DFT results

## cristobalite-type GeO₂ (P4₁2₁2), (001) surface, t_film = 7.3 Å
PBE results
average nearest-neighbor distance: 1.743 angstrom
distance between the top and bottom atomic planes of the slab: 6.880 angstrom
separation of the closest pair of atoms: 1.661 angstrom

## greenockite (CdS), (101̄0) surface, t_film = 10.7 Å
LDA results
ionization potential: 6.16 eV
experiment: CdS (P63mc): ionisation energy 7.26 eV (photoemission)

## rock salt ScN (Fm3̄m), Zr(Sc), substitution level 1/16
PBE results
lattice constant a: 4.515 angstrom
average nearest-neighbor distance at the 6-coordinate dopant site: 2.241 angstrom
relative change in mean atomic volume: 0.266 %

## PdTe₂ (P3̄m1), (101̄0) surface, t_film = 14.2 Å
RPBE results
electronic density of states near the Fermi level (within about 0.2 eV): 0.368 states/eV per atom

## TaSi₂ (I4/mmm), (110) surface, t_film = 9.3 Å
PBEsol results
electronic density of states near the Fermi level (within about 0.2 eV): 0.594 states/eV per atom

## WMoSe4 (Pmmn), sheet, 2 layers
PBE results
ionization potential: 5.03 eV

## GaAlP₂ (P3m1), (112̄0) surface, t_film = 5.8 Å
r²SCAN results
average nearest-neighbor distance: 2.326 angstrom
distance between the top and bottom atomic planes of the slab: 4.192 angstrom
separation of the closest pair of atoms: 2.293 angstrom

## Ga₄TeSeS₂, two-dimensional crystal
HSE06@PBE results
remark: doubtful
ionization potential: 5.54 eV

## TiCo₃, film, in (111) orientation,, thickness ≈ 8 Å, Rh substituted for the outermost Co
PBEsol results
remark: doubtful
magnetization M: 0.18 Bohr magnetons per atom

## IrCo₂Ni (Pmmm), (110) surface, t_film = 8.4 Å
PBE results
remark: not the ground state
WF: 5.16 eV

## 3R-GaSe
rev-vdW-DF2 results
average volume per atom: 24.8 Å3/atom
experiment: GaSe (P63/mmc): volume 24.24 Å³/atom (diffraction)

## Cs₂NaGaCl₆ (R3̄m)
PBEsol results
ρ_calc: 3.422 g/cm3
average nearest-neighbor distance: 2.660 angstrom
lattice constant a: 7.238 angstrom
lattice constant c: 36.66 angstrom
mean bond length at the Na site for 6-fold coordination: 2.704 angstrom

## gamma-P₃N₅ (Imm2)
r²SCAN results
lattice constant a: 2.611 angstrom
length of lattice vector b: 12.90 angstrom
lattice constant c: 4.419 angstrom
ρ_calc: 3.636 g/cm3
average nearest-neighbor distance: 1.658 angstrom
separation of the closest pair of atoms: 1.569 angstrom
experiment: a = 2.617 Å (powder, synchrotron XRD, on the paper's own axes), density 3.65 g/cm³ (γ)

## CsCNO (Pnma), (100) surface, t_film = 11.7 Å
vdW-DF-cx results
E_vac − E_CBM: 1.85 eV

## Ga₂InP₂As (Imm2), (010) surface, t_film = 12.0 Å
LDA results
remark: doubtful: it includes the strain energy of another functional's geometry
γ_surf: 0.94 J m-2

## Mg₂Cd₂SSeTe₂ (Pmm2)
LDA results
average volume per atom: 28.9 Å3/atom

## In₄AlP₅ (R3m), (112̄0) surface, t_film = 6.2 Å
PBEsol results
E_vac − E_CBM: 4.67 eV

## Rb2ZnNiCl6 (P-3m1)
PBEsol results
average volume per atom: 24.4 Å3/atom

## HfZrSi₂ (Pmn2₁), (100) surface, t_film = 3.8 Å
PBEsol results
electronic density of states near the Fermi level (within about 0.2 eV): 0.601 states/eV per atom

## MgPbS₂ (Pmmn), (010) surface, t_film = 11.4 Å
r²SCAN results
ionization potential: 4.74 eV

## GaNi₂Al (Fm3̄m), neutral Al(Ni), supercell size: 32 atoms, reference: pure elements
rVV10 results
remark: doubtful: it includes the strain energy of another functional's geometry
energy of formation: 1.52 eV

## rock salt PbTe, (001) surface, t_film = 13.1 Å
PBEsol results
γ_surf: 0.23 J m-2

## WC-type MoP, (112̄0) surface, t_film = 9.7 Å
r²SCAN results
remark: doubtful: it includes the strain energy of another functional's geometry
γ_surf: 2.58 J m-2

## InGa3O6 (Pc)
PBE results
ρ_calc: 6.628 g/cm3
average nearest-neighbor distance: 1.991 angstrom
lattice constant a: 5.198 angstrom
length of lattice vector b: 5.314 angstrom
lattice constant c: 9.215 angstrom
β angle of the conventional unit cell: 124.2 degrees

## Bi2Te2Se (R-3m), sheet, 1 layer
PBE0@PBE results
theoretical Eg^dir: 2.282 eV
experiment: bulk Bi2Te2Se (kawazulite, rhombohedral tetradymite-type, R-3m): band gap 0.3 eV (single crystal, 295 K, infrared reflectance with Kramers-Kronig analysis)

## CuSnO₂ (P4mm), two-dimensional crystal, layer count 3
RPBE+D3 results
remark: doubtful
electronic density of states near the Fermi level (within about 0.2 eV): 0.317 states/eV per atom

## Hg₃O₂Cl₂ (P2₁/c), (010) surface, t_film = 10.6 Å
r²SCAN results
remark: doubtful: the cells may differ in a second way, such as a distortion that only some of them made, so their differences needn't come from the stated change
E_vac − E_CBM: 5.20 eV

## Ga₈Se₅S₃, two-dimensional crystal
HSE06@PBE results
remark: doubtful
E_vac − E_CBM: 3.44 eV

## Si₂CGe (Pmn2₁), (100) surface, t_film = 5.1 Å
r²SCAN results
WF: 4.99 eV

## Fe₃Co₂Al (P4/mmm)
MACE-MPA-0 (machine-learned potential) results
second-order elastic constant C44: 132.0 GPa
Poisson's ratio from the Hill-averaged bulk and shear moduli: 0.299
isotropic aggregate VP: 6.064 km/s
isotropic aggregate VS: 3.248 km/s
Debye temperature ΘD from the average sound velocity: 473.2 K

## Zr₂CN (Pmmm), neutral V(Zr) (next to 2 C and 4 N), biaxially strained by +3% in the (100) plane ({110} in cubic notation), cell of 32 atoms, elemental reference states
PBEsol results
energy of formation: 5.53 eV

## SnSe2 (I-42d), (110) surface, 10.2 Å film
r2SCAN+rVV10 results
ionization potential: 6.18 eV